{"compound": "tetragonal Zr2Cu2GeSiSb2", "space_group": "P-4m2", "system": "neutral copper antisite on the silicon site, 32-atom cell, from the pure elements", "method": "LDA", "remark": "doubtful: it includes the strain energy of another functional's geometry", "defect formation energy [eV]": 1.0}
{"compound": "orthorhombic Tl2SnO3", "space_group": "Pnma", "system": "neutral thallium vacancy (4-fold site), 48-atom cell, from the pure elements", "method": "PET-OMat-S (machine-learned potential)", "defect formation energy [eV]": 1.0}
{"compound": "A15 Ta3Au", "method": "rev-vdW-DF2", "density of states within about 0.4 eV of the Fermi level [states/eV per atom]": 1.121}
{"compound": "Mg2PdAu8", "space_group": "C2/m", "system": "(110) surface, 7.8 Å film", "method": "PBEsol", "density of states within about 0.2 eV of the Fermi level [states/eV per atom]": 0.319}
{"compound": "monoclinic Ta2PdS6", "space_group": "C2/m", "system": "substitutional selenium on the sulfur site (site 2 of 3), 1 in 18", "method": "rVV10", "density of states within about 0.4 eV of the Fermi level [states/eV per atom]": 0.133}
{"compound": "Y3GeTe2", "space_group": "C2/m", "method": "HSEsol", "density of states within about 0.4 eV of the Fermi level [states/eV per atom]": 0.271}
{"compound": "LiGaS2", "space_group": "I-42d", "method": "WC", "hole mass (harmonic mean over directions) [m_e]": 0.585, "shear modulus (Hill average) [GPa]": 20.53, "Young's modulus (Hill average) [GPa]": 53.46, "elastic constant C11 [GPa]": 63.22, "elastic constant C12 [GPa]": 29.10, "elastic constant C13 [GPa]": 39.98}
{"compound": "orthorhombic Mn2PtAg", "space_group": "F222", "method": "vdW-DF", "net moment [μB per atom]": 2.1}
{"compound": "tetragonal Sc3Ir2Zn", "space_group": "P4/mmm", "method": "LDA", "remark": "doubtful: it includes the strain energy of another functional's geometry", "energy of formation [eV per atom]": -0.8}
{"compound": "rhombohedral In5Ga3P4As4", "space_group": "R3m", "system": "substitutional silicon on the phosphorus site (site 3 of 4), 1 in 12", "method": "r2SCAN", "lattice constant a [Å]": 4.129, "lattice constant c [Å]": 81.48, "mean distance from the doped site to its 4 nearest neighbours [Å]": 2.498, "change in volume per atom [%]": 0.337}
{"compound": "monoclinic Cs3RbAu2Sb2", "space_group": "Pm", "method": "PBEsol", "lattice constant a [Å]": 6.653, "lattice constant b [Å]": 7.029, "lattice constant c [Å]": 7.198}
{"compound": "hexagonal Cr4InGeC2", "space_group": "P-6m2", "system": "neutral germanium vacancy, 32-atom cell", "method": "r2SCAN", "density of states within about 0.4 eV of the Fermi level [states/eV per atom]": 0.720, "spin polarisation near the Fermi level [%]": 50.45, "net spin moment of the cell [μB]": 33.98, "largest spin moment on one atom [μB]": 2.244}
{"compound": "monoclinic RbK2Tl3I6", "space_group": "C2/m", "method": "PBEsol", "remark": "doubtful: it relaxed to a cell whose proportions differ from the given one's by over 8%", "calculated band gap [eV]": 2.9}
{"compound": "tetragonal CuCoAs", "space_group": "P4/nmm", "system": "neutral cobalt antisite on the copper site, 24-atom cell, from the pure elements", "method": "PBEsol", "defect formation energy [eV]": -0.1}
{"compound": "monoclinic TiVS3", "space_group": "P2_1/m", "method": "HSE06", "calculated band gap [eV]": 0.0}
{"compound": "orthorhombic Sr4HfTiO8", "space_group": "Cmmm", "method": "CAM-B3LYP", "remark": "doubtful: it includes the strain energy of another functional's geometry", "energy of mixing from Sr2TiO4 and Sr2HfO4 in the I4/mmm structure [meV/atom]": 3.392}
{"compound": "tetragonal SiS2", "space_group": "I-42d", "system": "substitutional niobium on the silicon site, 1 in 8", "method": "r²SCAN+rVV10", "calculated gap between filled and empty levels [eV]": 0.828}
{"compound": "trigonal Zr2TiVS8", "space_group": "P-3m1", "system": "substitutional selenium on the sulfur site (site 1 of 4), 1 in 24", "method": "LDA", "net spin moment of the cell [μB]": 3.035, "largest spin moment on one atom [μB]": 1.031}
{"compound": "monoclinic ordered Mg0.25Cd0.75Te", "space_group": "Cm", "system": "(010) slab, 11.5 Å film", "method": "SOGGA", "ionization potential [eV]": 5.4}
{"compound": "trigonal Pd2Te3", "space_group": "P-3m1", "system": "(10-10) slab, 3.5 Å film", "method": "r2SCAN", "mean distance to the nearest neighbour [Å]": 2.656, "distance between the film's outermost nuclei [Å]": 2.121, "shortest distance between two atoms [Å]": 2.625}
{"compound": "triclinic CsCN4O2", "space_group": "P-1", "experiment": "volume = 15.01 Å³/atom (153 K, diffraction)", "method": "MACE-MPA-0+D3(BJ) (machine-learned potential)", "volume [Å³ per atom]": 16}
{"compound": "orthorhombic HfZrCuSi4", "space_group": "Cmcm", "system": "(001) slab, 9.1 Å film", "method": "r2SCAN", "surface energy [J/m²]": 1.9}
{"compound": "chalcopyrite CuInSe2", "experiment": "band gap = 1.04 eV (chalcopyrite, single crystal, 300 K, spectroscopic ellipsometry)", "method": "HSE06", "calculated widest gap near the Fermi level [eV]": 0.828, "calculated gap between filled and empty levels [eV]": 0.828}
{"compound": "rhombohedral CuFeSb", "space_group": "R3m", "system": "(11-20) slab, 8.1 Å film", "method": "PBEsol", "work function [eV]": 4.5}